Computed values

At the HSEsol level, B20 PdGa shows a volume of 14.4 Å³/atom. In experiments on it, the volume is 14.68 Å³/atom (295 K, diffraction).
At the BLYP level, half-Heusler ErPdSb shows a formation energy of -1.08 eV/atom.
According to hybrid DFT (HSE06), A-type lanthanum oxide has a calculated band gap of 5.28 eV. Experimentally, it has a band gap of 6.0 eV.
At the DFT (PBE) level, Na3AlF6 (sodium hexafluoroaluminate) (space group P21/c) shows an electronic permittivity of 1.88.
According to r²SCAN+rVV10, chalcostibite copper antimony disulfide (space group Pnma) has a cohesive energy of 3.60 eV per atom.
At the RPBE level, SbAs (space group R3m) shows a formation energy of 0.03 eV/atom.
According to BLYP, cubic Laves phase LaRu2 has a volume of 20.2 Å³/atom. In the lab, it shows a volume of 19.49 Å³/atom (diffraction).
At the optB86b-vdW level, Cs2Ba3(P2O7)2 (space group P212121) shows a lattice constant a of 9.004 Å, a lattice constant b of 9.554 Å and a lattice constant c of 18.757 Å. As measured, Cs2Ba3(P2O7)2 (P212121) has a = 9.017, b = 9.606, c = 18.689 Å (296 K, diffraction, on the paper's own axes).
At the PBE0 level, Ag8SnSe6 (space group Pmn21) (remark: it relaxed far from the starting structure) shows a lattice constant a of 8.047 Å, a lattice constant b of 7.915 Å and a lattice constant c of 11.127 Å. In experiments on it, a = 11.07 Å (β', 298 K, on the paper's own axes).
According to SCAN, cubic sodium molybdate has a volume of 13.1 Å³/atom. As measured, it has a volume of 13.50 Å³/atom (298 K, diffraction).
At the SCAN level, MoBr3 (molybdenum tribromide) (space group Pmmn) shows a lattice constant a of 6.194 Å, a lattice constant b of 11.704 Å and a lattice constant c of 6.755 Å. In the lab, MoBr3 (Pmmn) shows a = 6.077, b = 11.442, c = 6.605 Å (X-ray diffraction, on the paper's own axes).
At the DFT (PBE) level, D022 VNi3 shows a magnetic moment of 0.00 μB/atom.